At the r²SCAN level, Mo2Cr4Nb [R-3m, no. 166] shows a V/N of 14 Å³ per atom.
According to PBEsol, Sc2SiSe [R-3m] has a V/N of 20 Å³ per atom.
At the r²SCAN level, K2HgSiTe4 [I-42m] shows a V/N of 34 Å³ per atom.
According to SG4, NbCu3Al [Cmcm] has a V/N of 13 Å³ per atom.
According to r²SCAN+rVV10, FeBr3 [R-3, no. 148] (at 1 GPa) has a V/N of 26 Å³ per atom.
At the LDA level, AlScYLaO6 [R3, no. 146] (-0.5% uniaxial strain along [11-20]) shows a V/N of 12 Å³ per atom.
At the LDA level, CdAsP [C2, no. 5] shows a V/N of 22 Å³ per atom.
According to PET-MAD-S 1.6 (machine-learned potential), Au2MgF8 [I422, no. 97] has a V/N of 13 Å³ per atom. When Au2MgF8 (P21/c) is measured, the volume is 14.02 Å³/atom (diffraction).